Calculated properties

r2SCAN gives the point defect Zn_Al in lanthanum aluminum oxide (LaAlO3) in Imma (12.5% Zn) a calculated largest energy gap near the Fermi level of 4.070 eV and a calculated electronic gap between occupied and empty levels of 0.000 eV. In the lab, undoped LaAlO3 (perovskite) shows a band gap of 5.6 eV (d-state bandgap). rigid-ion Morse (force field) predicts that ZrSiO4 in C2 has an atomic volume of 24 Å3/atom. Measurements on ZrSiO4 (I41/amd) find a volume of 10.95 Å³/atom (diffraction). PBE predicts that BiSbAs2O10 in P-1 has an atomic volume of 15 Å3/atom. PBE gives the (11-20) surface of InAl2P2As in P3m1 (4.0 Å film) an electron affinity χ of 3.8 eV. r2SCAN gives the (010) surface of AgTlSe in Pnma (9.2 Å film) a surface energy γ of 0.3 J m⁻². r2SCAN gives Zr2Hf4C5N in Pm an electronic DOS in a window of about ±0.4 eV centered on the Fermi energy of 0.140 states/eV per atom. PBE gives CdMg2O3 in Cm a ΔHf of -2.1 eV per atom. PBE+D3(BJ) predicts that cesium lanthanum sulfide (CsLaS2) in R-3m (under +2% of biaxial strain in the (0001) plane (on the ordered crystal's own axes)) has a calculated largest energy gap near the Fermi level of 2.481 eV and a calculated electronic gap between occupied and empty levels of 2.481 eV. LDA predicts that the (11-20) surface of Cd2SeTe in P3m1 (11.1 Å film) has an electron affinity χ of 4.2 eV. r2SCAN+rVV10 predicts that the (110) surface of Pb4SSe3 in P4/mmm (6.0 Å film) has a calculated direct gap Eg,dir of 1.641 eV. HSE06@PBE predicts that MoSeTe in R3m has a calculated direct gap Eg,dir of 1.787 eV. PET-OMAD-S (machine-learned potential) gives vanadium tungsten silicide (VWSi4) in Cmmm a bulk modulus B0 of 196 GPa. LAK gives TiSc2SiO7 in Cm (remark: doubtful: it includes the strain energy of another functional's geometry) an excess enthalpy over a mechanical mixture of C2/m Sc2Si2O7 and C2/m Sc2Ti2O7 of 12.02 meV/atom. LDA gives a sheet of MgNSe3 in R-3 (2 layers) a workfunction of 5.6 eV. PBE gives FePt4Co3 intermetallic in P-4m2 an atomic volume of 14 Å3/atom. PBEsol gives the (100) surface of tantalum manganese germanide (TaMnGe4) in C2/m (16.3 Å film) an electronic DOS in a window of about ±0.2 eV centered on the Fermi energy of 0.490 states/eV per atom, a spin polarization P close to the Fermi level of 0.81 % and a largest atomic spin magnetic moment of 1.728 Bohr magnetons.